First-principles data

ordered Hf0.5Zr0.5O2(010) [Cmmm, No. 65] (10.4 Å thick film) was studied in DFT-LDA, where its E_vac − E_VBM equals 7.29 eV.
Within DFT (PBEsol), ordered K0.6Na0.4Cl(010) [Immm, No. 71] (12.1 Å thick film) is found to have an E_vac − E_VBM of 6.31 eV.
Within PW91, ordered Sc0.6Ga0.4N(100) [C2/m, No. 12] (9.0 Å thick film) is found to have an E_vac − E_VBM of 4.07 eV.
Within r²SCAN+rVV10, a nanosheet of WSSe [P-3m1, No. 164] (2 ML) (remark: doubtful) is found to have an E_vac − E_VBM of 4.54 eV.
A sheet of Hf3TiSe8 was studied in HSE06 hybrid DFT, where its E_vac − E_VBM equals 5.93 eV.
Within revPBE, the (11-20) surface of In2AlPAs2 [P3m1] (6.3 Å film) is found to have an E_vac − E_VBM of 5.08 eV.
A sheet of Ga4Se3S was studied in DFT (PBEsol), where its E_vac − E_VBM equals 5.97 eV.
The (100) surface of In2GaP3 [I-4m2] (10.1 Å film) was studied in PBEsol+D3(BJ), where its E_vac − E_VBM equals 5.02 eV.
NaKSe(110) [F-43m, No. 216] (12.9 Å thick film) was studied in HSE06@PBE, where its E_vac − E_VBM equals 4.62 eV.
Within rev-vdW-DF2, a sheet of GeTiO3 [R-3] (2 layers) is found to have an E_vac − E_VBM of 5.55 eV.
SnSi2CGe2(010) [Cm, No. 8] (7.4 Å thick film) was studied in DFT (PBE), where its E_vac − E_VBM equals 4.58 eV.
Within rev-vdW-DF2, a nanosheet of HfSSe [P21/m, No. 11] (1 monolayer) is found to have an E_vac − E_VBM of 6.10 eV.
A nanosheet of rhombohedral germanium monoselenide (1 monolayer) was studied in rev-vdW-DF2 (remark: doubtful), where its E_vac − E_VBM equals 5.76 eV. In the lab, GeSe (orthorhombic layered, Pnma) shows an ionisation energy of 5.48 eV (XPS).
A nanosheet of ordered In0.5Al0.5S was studied in PBE+D3 (remark: doubtful), where its E_vac − E_VBM equals 6.73 eV.
β-digallium triselenide(010) (5.8 Å thick film) was studied in PBE0@PBE, where its E_vac − E_VBM equals 6.51 eV.
zinc blende indium(III) antimonide(110) (7.0 Å thick film) was studied in DFT-LDA, where its E_vac − E_VBM equals 4.83 eV. As measured, the (110) surface of InSb (F-43m) has an ionisation energy of 4.77 eV (single crystal, (110) face, 300 K, p-type, 5e14 cm-3, photoelectric emission).
Within HSE03, GeSc2Te4(100) [I-4m2, No. 119] (8.9 Å thick film) is found to have an E_vac − E_VBM of 4.96 eV.
Within r2SCAN meta-GGA, the (11-20) surface of wurtzite MgSe [P63mc] (10.6 Å film) is found to have an E_vac − E_VBM of 6.52 eV.
Within r2SCAN meta-GGA, B1 silver(I) chloride(001) (14.0 Å thick film) is found to have an E_vac − E_VBM of 5.71 eV. In the lab, AgCl (Fm-3m) shows an ionisation energy of 6 eV (photoemission threshold).
Within r²SCAN+D3(BJ)-ATM, a (111) slab of cesium hexaiodostannate(IV) [Fm-3m, No. 225] (6.7 Å thick film) is found to have an E_vac − E_VBM of 5.94 eV. Measurements on Cs2SnI6 (Fm-3m) find an ionisation energy of 5.92 eV (approximate value, X-ray photoelectron spectroscopy).
A sheet of Bi2PV3C6 was studied in HSEsol (remark: doubtful), where its E_vac − E_VBM equals 6.48 eV.
Within DFT-LDA, a nanosheet of Sn3ZrS8 [P2/m, No. 10] (1 monolayer) is found to have an E_vac − E_VBM of 6.78 eV.
Al5PAs3Sb(010) [Cm, No. 8] (8.1 Å thick film) was studied in DFT (PBEsol), where its E_vac − E_VBM equals 5.35 eV.
The (0001) surface of hexagonal La2O3 [P-3m1] (12.1 Å film) was studied in HSE06@PBE, where its E_vac − E_VBM equals 6.59 eV.